Computed values

At the PET-OMat-S (machine-learned potential) level, ordered NaCd₀.₅Zn₀.₅P (space group P6̄m2, No. 187) shows a V/N of 22.5 Å^3/atom.
According to DFT-r2SCAN, Ti₃Si (space group Pm3̄n, No. 223) has a V/N of 15.5 Å^3/atom.
At the rev-vdW-DF2 level, ordered LaTa₀.₅Nb₀.₅Se₄ (space group C2, No. 5) shows a V/N of 26.8 Å^3/atom.
According to DFT-PBEsol, GeSb₂Se₂Te₂ (space group R3̄m, No. 166) (+1% biaxial strain in the (10-10) plane) has a V/N of 26.6 Å^3/atom.
According to DFT-r2SCAN, ScGaO₃ (space group C2/m, No. 12) has a V/N of 12.2 Å^3/atom.
At the DFT (LDA) level, ScAuAg (space group I4mm, No. 107) shows a V/N of 17.4 Å^3/atom.
At the DFT-r2SCAN level, Ca₂GeSe₄ (space group Ama2, No. 40) shows a V/N of 26.7 Å^3/atom.
At the DFT-PBEsol level, BAl4As4Sb (space group Imm2) shows a V/N of 22.1 Å^3/atom.
According to MACE-MPA-0 (machine-learned potential), W (wolfram) (space group P6/mmm, No. 191) has a V/N of 16.7 Å^3/atom. Experimentally, W (Im-3m) has a volume of 15.85 Å³/atom (diffraction).
According to DFT-HSE06, Ba3PtAu2P3 (space group R32) has a V/N of 25.2 Å^3/atom.
At the r2SCAN+D3(BJ) level, BiAlSb₂S₆ (space group R3m, No. 160) shows a V/N of 23.1 Å^3/atom.
According to SevenNet-l3i5 (machine-learned potential), Sc4Au3 (space group R-3m) has a V/N of 21.6 Å^3/atom.
According to DFT-r2SCAN, InGaAlP₃ (space group P3m1, No. 156) (+0.5% biaxial strain in the (0001) plane) has a V/N of 22.2 Å^3/atom.
At the optB88-vdW level, BiSbSe₃ (space group R3m, No. 160) (at 3 GPa) shows a V/N of 26.8 Å^3/atom.
At the PET-OMat-S (machine-learned potential) level, CsK₂H₆N₃ (space group Cm, No. 8) shows a V/N of 16.3 Å^3/atom.
At the DFT-r2SCAN level, ordered Mg₀.₅Zn₀.₅Se (space group Pmc2₁, No. 26) shows a V/N of 24.5 Å^3/atom.